formula & symmetry & theory & net moment [μB per atom] & experiment \\
\hline
monoclinic In1 Rh2 Te1 & P2$_1$/c & r2SCAN+rVV10 & 0.00 & - \\
orthorhombic tetraarsenic trisulfide (As$_4$S$_3$) & Pnma & HSE06+D3 & 0.00 & - \\
tetragonal Ga3 Ta1 & I4/mmm & r2SCAN meta-GGA & 0.00 & - \\
antiperovskite Mn$_3$PtN & - & r2SCAN meta-GGA & 0.00 & - \\
monoclinic As1 Bi2 S2 & C2/m & r2SCAN+rVV10 & 0.00 & - \\
cubic Cd1 Cu1 P1 & F$\bar{4}$3m & r2SCAN meta-GGA & 0.00 & - \\
tetragonal Ca1 O2 Y2 & I4/mmm & r2SCAN meta-GGA & 0.00 & - \\
orthorhombic Fe1 Ga1 Mn2 & Imm2 & r2SCAN meta-GGA & 0.00 & Fe1 Ga1 Mn2 (tetragonal Heusler (D0_22-type), I4/mmm): saturation moment per atom = 0.1775 μB (5 K, magnetometry) \\